Q: What does DFT (PBE) give for Fe₂NiPt (Cmmm)?
A: The length of lattice vector a is 5.202 Å, the lattice parameter b is 7.417 Å and the lattice parameter c is 2.647 Å.

Q: What does DFT (PBE) give for AlSb (Cmc2₁) (+1.2% biaxial strain in the (112̄0) plane)?
A: The length of lattice vector a is 4.364 Å, the lattice parameter b is 7.702 Å and the lattice parameter c is 7.320 Å.

Task: estimate the DFT (PBEsol) result for Ga substituting for Zn in LiZnP (F-43m) (25% Ga).
Answer: length of lattice vector a 5.737 Å and ⟨dNN⟩ (dopant site, 4-fold coordination) 2.519 Å

Q: What does DFT (PBEsol) give for AlNb (Cmmm)?
A: The length of lattice vector a is 3.999 Å, the lattice parameter b is 12.87 Å and the lattice parameter c is 3.831 Å.

Task: estimate the DFT (PBEsol) result for AsBiSiZn (R3m).
Answer: length of lattice vector a 4.163 Å and lattice parameter c 20.48 Å

Q: What does DFT (PBE) give for Co₆NbTa (P4/mmm)?
A: The length of lattice vector a is 3.632 Å and the lattice parameter c is 7.264 Å.

Q: What does DFT (r2SCAN) give for MgTe₃Zn₂ (Imm2)?
A: The length of lattice vector a is 4.393 Å, the lattice parameter b is 13.22 Å and the lattice parameter c is 6.252 Å.

Q: What does DFT (PBE) give for CN₂Zr₃ (Fmmm)?
A: The length of lattice vector a is 4.630 Å, the lattice parameter b is 4.631 Å, the lattice parameter c is 13.94 Å, the density ρ is 6.972 g/cm3, the mean nearest-neighbor separation is 2.306 Å and the mean nearest-neighbour (NN) distance of zirconium for a coordination number of 6 is 2.318 Å.

Task: estimate the DFT (PBE) result for Ti incorporated on the Mo sublattice in Al₅CuMoW (P4/mmm) (1 of 4 replaced).
Answer: length of lattice vector a 3.784 Å, lattice parameter c 8.323 Å, ⟨dNN⟩ (dopant site, 12-fold coordination) 2.814 Å and relative change in volume per atom 0.729 %

Q: What does DFT (PBEsol) give for Li incorporated on the Ni sublattice (site 1 of 2) in CoNi₃Si₈ (Cmmm) (1 of 6 replaced)?
A: The length of lattice vector a is 7.624 Å, the lattice parameter b is 10.74 Å, the lattice parameter c is 3.810 Å, the ⟨dNN⟩ (dopant site, 8-fold coordination) is 2.394 Å and the relative change in volume per atom is 1.571 %.

Task: estimate the DFT (r2SCAN) result for Cu₃Ni₂ (C2/m).
Answer: length of lattice vector a 7.849 Å, lattice parameter b 3.544 Å, lattice parameter c 5.558 Å, density ρ 9.302 g/cm3, mean nearest-neighbor separation 2.481 Å and conventional-cell β 134.6 °

Task: estimate the rev-vdW-DF2 result for Cl substituting for Se (site 4 of 5) in W2Mo2Se5Te3 (P3m1) (1 in 15).
Answer: length of lattice vector a 3.385 Å, lattice parameter c 26.84 Å, ⟨dNN⟩ (dopant site, 3-fold coordination) 2.556 Å and relative change in volume per atom -0.337 %

Q: What does PBE+D3(BJ) give for WMoS3Te (P3m1)?
A: The length of lattice vector a is 3.230 Å and the lattice parameter c is 25.06 Å.

Task: estimate the DFT (PBEsol) result for AgMgSb (F4̄3m).
Answer: length of lattice vector a 6.471 Å, density ρ 6.224 g/cm3, mean nearest-neighbor separation 2.802 Å and shortest interatomic distance 2.802 Å

Q: What does r2SCAN+rVV10 give for Bi substituting for Sn (next to 6 S) in SnSSe (P3m1) (1 in 8)?
A: The length of lattice vector a is 3.778 Å, the lattice parameter c is 12.17 Å, the ⟨dNN⟩ (dopant site, 6-fold coordination) is 2.730 Å and the relative change in volume per atom is 1.359 %.

Task: estimate the DFT (r2SCAN) result for Cu substituting for Zn in rutile ZnF2 (P42/mnm) (1 in 8).
Answer: length of lattice vector a 4.689 Å, lattice parameter c 3.152 Å, ⟨dNN⟩ (dopant site, 6-fold coordination) 2.035 Å and relative change in volume per atom -0.306 %

Q: What does DFT (PBEsol) give for cotunnite-type CaH₂?
A: The length of lattice vector a is 5.806 Å, the lattice parameter b is 3.531 Å, the lattice parameter c is 6.683 Å, the density ρ is 2.041 g/cm3, the mean nearest-neighbor separation is 2.268 Å and the shortest interatomic distance is 2.214 Å.
Measurements on it find a = 5.945, b = 3.592, c = 6.805 Å (powder X-ray diffraction, on the paper's own axes) and a density of 1.9 g/cm³ (298 K).

Task: estimate the DFT (PBEsol) result for GeSi2C2Sn (Cm).
Answer: length of lattice vector a 5.859 Å, lattice parameter b 11.43 Å and lattice parameter c 3.111 Å

Q: What does DFT (PBE) give for Bi substituting for Pb in a sheet of PbFI (under +1.5% of biaxial strain in its plane, 1 in 8)?
A: The length of lattice vector a is 4.279 Å, the z_max − z_min of the atomic positions is 6.410 Å, the ⟨dNN⟩ (dopant site, 4-fold coordination) is 3.093 Å and the change in the in-plane area per atom is 0.000 %.

Task: estimate the DFT (PBEsol) result for Ga₂InP₂Sb (P3m1).
Answer: length of lattice vector a 4.062 Å, lattice parameter c 10.28 Å, density ρ 4.952 g/cm3, mean nearest-neighbor separation 2.467 Å and shortest interatomic distance 2.369 Å

Task: estimate the PBE+D3(BJ) result for BiClTe (P6₃mc).
Answer: length of lattice vector a 4.246 Å and lattice parameter c 12.44 Å
In the lab, BiClTe (P63mc) shows a = 4.245, c = 12.399 Å (hexagonal layered low-pressure phase, single crystal, single-crystal XRD).

Q: What does DFT (r2SCAN) give for AlInO₃ (R3c)?
A: The length of lattice vector a is 5.145 Å, the lattice parameter c is 13.32 Å, the density ρ is 6.194 g/cm3, the mean nearest-neighbor separation is 1.930 Å and the mean nearest-neighbour (NN) distance of indium for a coordination number of 6 is 2.195 Å.

Q: What does DFT (r2SCAN) give for Ir₇Pt (Cmmm)?
A: The length of lattice vector a is 5.461 Å, the lattice parameter b is 7.729 Å and the lattice parameter c is 5.464 Å.

Task: estimate the DFT (PBEsol) result for Al incorporated on the Ge sublattice (site 1 of 2) in Ge₂N₈Si₃Sn (Pm) (1 of 4 replaced).
Answer: length of lattice vector a 7.904 Å, lattice parameter b 3.037 Å, lattice parameter c 8.017 Å, ⟨dNN⟩ (dopant site, 4-fold coordination) 1.866 Å and relative change in volume per atom 0.436 %

Q: What does PBE+D3(BJ) give for Sb incorporated on the Bi sublattice (site 1 of 3) in tsumoite (BiTe) (1 of 18 replaced)?
A: The length of lattice vector a is 4.412 Å, the lattice parameter c is 23.89 Å, the ⟨dNN⟩ (dopant site, 6-fold coordination) is 3.104 Å and the relative change in volume per atom is -0.401 %.

Task: estimate the DFT (PBEsol) result for Pt incorporated on the Cr sublattice in CrNaSe₂ (R3̄m) (Pt doping level: 25%).
Answer: length of lattice vector a 3.739 Å, lattice parameter c 20.24 Å, ⟨dNN⟩ (dopant site, 6-fold coordination) 2.556 Å and relative change in volume per atom 1.160 %

Q: What does DFT (r2SCAN) give for CaCuP (P63/mmc)?
A: The length of lattice vector a is 4.013 Å and the lattice parameter c is 7.902 Å.
Experiment gives it a = 4.06, c = 7.811 Å (powder XRD).

Task: estimate the DFT (PBEsol) result for Si incorporated on the Ga sublattice (site 3 of 3) in Ga₄Mo₃Ti₃ (Amm2) (Si doping level: 12.5%).
Answer: length of lattice vector a 3.371 Å, lattice parameter b 9.467 Å, lattice parameter c 9.501 Å, ⟨dNN⟩ (dopant site, 9-fold coordination) 2.560 Å and relative change in volume per atom -0.778 %

Task: estimate the DFT (PBEsol) result for BrClCs₂ (R3̄m).
Answer: length of lattice vector a 4.974 Å, lattice parameter c 24.44 Å, density ρ 3.626 g/cm3, mean nearest-neighbor separation 3.494 Å and shortest interatomic distance 3.467 Å

Task: estimate the DFT (PBEsol) result for O₁₂P₃RbSn₂ (R3̄).
Answer: length of lattice vector a 8.359 Å and lattice parameter c 24.12 Å
When O12P3RbSn2 (R-3) is measured, a = 8.34, c = 24.007 Å (NASICON type, single crystal, 298 K, single-crystal X-ray diffraction).

Q: What does DFT (PBEsol) give for Pt2SSe2Te (Cm)?
A: The length of lattice vector a is 11.86 Å, the lattice parameter b is 3.781 Å and the lattice parameter c is 6.540 Å.

Q: What does DFT (PBEsol) give for GePbSSe (Pmn2₁)?
A: The length of lattice vector a is 4.024 Å, the lattice parameter b is 11.55 Å, the lattice parameter c is 4.110 Å, the density ρ is 6.795 g/cm3, the mean nearest-neighbor separation is 2.687 Å and the shortest interatomic distance is 2.618 Å.